Computed values

Q: What does r2SCAN meta-GGA give for ordered Zn₃Ga₀.₅Al₁.₅O₆ (Cm)?
A: The theoretical energy band gap is 1.98 eV.

Task: estimate the r2SCAN meta-GGA result for ordered Sn₀.₅Si₀.₅O₂ (F-43m).
Answer: theoretical energy band gap 3.55 eV

Q: What does HSE06@PBE give for ordered Ga₀.₂₅Al₀.₇₅N (P-43m)?
A: The theoretical energy band gap is 4.68 eV.
As measured, Ga0.25Al0.75N (alloy, P63mc) has a band gap of 5.2 eV (film, doped, 295 K, photoluminescence).

Q: What does DFT (PBE) give for NbTiSi₄ (C2/m) (keeping the ZrTiSi₄ lattice)?
A: The theoretical energy band gap is 0.00 eV.